DFT results

hybrid DFT (HSE06) predicts that triclinic ZnSn₃Ca₂ (P1) (remark: doubtful: this method may have relaxed the cell to another structure than the given one) has an electronic DOS in a window of about ±0.4 eV centered on the Fermi energy of 0.341 states/eV per atom.
DFT (PBEsol) gives B2 AuLi (1 + 1 superlattice) an electronic DOS in a window of about ±0.4 eV centered on the Fermi energy of 0.244 states/eV per atom.
mBEEF predicts that tetragonal Hf₂Si (I4/mcm) (remark: doubtful) has an electronic DOS in a window of about ±0.4 eV centered on the Fermi energy of 0.396 states/eV per atom.
HISS predicts that tetragonal PdAgTi₄Zr₆ (I4/mmm) has an electronic DOS in a window of about ±0.4 eV centered on the Fermi energy of 0.738 states/eV per atom.
DFT (r2SCAN) gives tetragonal ZrGe₅Ta₂C₂ (I4/mmm) an electronic DOS in a window of about ±0.4 eV centered on the Fermi energy of 0.676 states/eV per atom and a highest Γ-point phonon frequency of the simulation cell of 963.8 1/cm.
DFT (r2SCAN) predicts that trigonal Cu₂GeS₃ (P31m) (on the lattice of Cu2GeSe3) (remark: doubtful: a control may not isolate what it is meant to, or may not be quite as described) has an electronic DOS in a window of about ±0.4 eV centered on the Fermi energy of 0.431 states/eV per atom.
DFT (LDA) gives monoclinic Pt₂S₂SeTe (Pm) an electronic DOS in a window of about ±0.4 eV centered on the Fermi energy of 0.274 states/eV per atom.
PBEsol+SOC predicts that L12 GaFe₃ has an electronic DOS in a window of about ±0.4 eV centered on the Fermi energy of 0.696 states/eV per atom, a highest spin moment of any atom of 2.345 μ_B and a maximum absolute local orbital moment of 0.063 μ_B. When GaFe3 (Fm-3m) is measured, the ordered moment is 1.7 μB (for Fe).